Simulation summary

[r2SCAN] CsLiZnO2 in #156: directionally averaged hole effective mass (harmonic mean) = 1.988 mₑ
[r2SCAN] ordered Cs0.5K0.5GeF3 in #6: heat of formation = -2.63 eV/atom
[r2SCAN] MoRu2Ni in #123: calculated E_gap = 0.00 eV
[EAM (force field)] ordered W0.25Mo0.75 in #71: volume = 15.8 Å³/atom
[PBEsol] TiZr2N in Immm: mean density of states in a window of roughly ±0.2 eV centred on EF = 0.764 states/eV per atom, average Fermi velocity = 2.934 10⁵ m/s, shear modulus (VRH average) = 70.54 GPa, Young's modulus E in the Hill approximation = 182.7 GPa, ν_VRH = 0.295, longitudinal acoustic velocity (polycrystalline average) = 6.275 km/s
[PBEsol] Al4GeSb2Te in #121: θD from elastic constants = 289.0 K
[HSE03+SOC] HfZr5C3N3 in #156, with the lattice vectors of HfNb5C3N3: mean density of states in a window of roughly ±0.4 eV centred on EF = 0.188 states/eV per atom
[r2SCAN] ordered Hg0.8Zn0.2Se in #160: density = 7.452 g/cm^3, ⟨dNN⟩ = 2.605 Å, lattice parameter a = 4.291 Å, unit-cell parameter c = 52.92 Å, ⟨d⟩ from the Hg site to its 4 NNs = 2.661 Å
[PBEsol] TaV3C2N2 in #156: mean density of states in a window of roughly ±0.2 eV centred on EF = 0.732 states/eV per atom, shear modulus (VRH average) = 200.3 GPa, Young's modulus E in the Hill approximation = 497.4 GPa, elastic stiffness coefficient c11 = 525.6 GPa, elastic stiffness coefficient c12 = 136.6 GPa, elastic stiffness coefficient c13 = 243.3 GPa
[PET-OMAD-S+D3(BJ) (machine-learned potential)] TiSiO4 in #65 (remark: without LO-TO splitting): highest Γ-point phonon frequency = 857 cm^-1
[PET-OMat-S (machine-learned potential)] Mg2LaS3 in #164 (remark: without LO-TO splitting): highest Γ-point phonon frequency = 346 cm^-1
[HSE06] chalcopyrite CuBSe2 in I-42d, -4.5% biaxial strain in the (100) plane: calculated smallest direct gap = 2.049 eV, energy difference ΔE with respect to the unstrained lattice = 34.04 meV/atom, average of the two in-plane principal stresses (tension taken as positive) = -7.366 GPa
[PBEsol] TaVAu10 in Imm2 (remark: not the ground state): mean density of states in a window of roughly ±0.4 eV centred on EF = 0.557 states/eV per atom, degree of spin polarisation around EF = 17.11 %, shear modulus (VRH average) = 49.55 GPa, Young's modulus E in the Hill approximation = 136.1 GPa, highest Γ-point phonon frequency of the simulation cell = 193.5 cm^-1, largest single-site spin moment (m_max) = 1.737 μ_B
[PET-MAD-S 1.6 (machine-learned potential)] Sn2Se5 in #12: heat of formation = -0.13 eV/atom
[SevenNet-l3i5 (machine-learned potential)] BeAlB in #216: volume = 10.2 Å³/atom
[HSEsol] Sr8SbAs3 in Amm2: volume = 33.0 Å³/atom
[r2SCAN] La2ZnSi in #26: volume = 26.7 Å³/atom
[SevenNet-0 (machine-learned potential)] Sc2CS in #160, biaxially strained by +2% in the (0001) plane: minimum optical phonon frequency ω_min at the Γ point (imaginary modes negative) = 168.7 cm^-1
[HISS] V5Mo in #164, +2.4% biaxial strain in (0001), no Poisson relaxation (remark: doubtful: it relaxed to a cell whose proportions differ from the given one's by over 8%): minimum optical phonon frequency ω_min at the Γ point (imaginary modes negative) = 111.2 cm^-1
[PET-OMat-S (machine-learned potential)] InZrCu4 in #216: shear modulus (VRH average) = 32.67 GPa, Young's modulus E in the Hill approximation = 89.91 GPa, elastic stiffness coefficient c11 = 142.0 GPa, elastic stiffness coefficient c12 = 110.1 GPa, elastic stiffness coefficient c44 = 52.59 GPa, ν_VRH = 0.376
[BKS (force field)] moganite (SiO2) (remark: doubtful): volume = 12.1 Å³/atom [expt.: volume 12.67 Å³/atom (298 K, diffraction)]
[HSE06] CsRbS in P42/mmc: calculated smallest direct gap = 2.821 eV
[HISS] 9R-BaRuO3 in #166, [1-100], [11-20] shear strain component = +5.4% (remark: doubtful: the cells may differ in a second way, such as a distortion that only some of them made, so their differences needn't come from the stated change): mean density of states in a window of roughly ±0.4 eV centred on EF = 0.168 states/eV per atom, energy difference ΔE with respect to the unstrained lattice = -12.64 meV/atom, shearing stress = 0.693 GPa
[PET-OMAD-S (machine-learned potential)] WSe3 in #221, +2.4% biaxial strain in (001), no Poisson relaxation: minimum optical phonon frequency ω_min at the Γ point (imaginary modes negative) = -73.82 cm^-1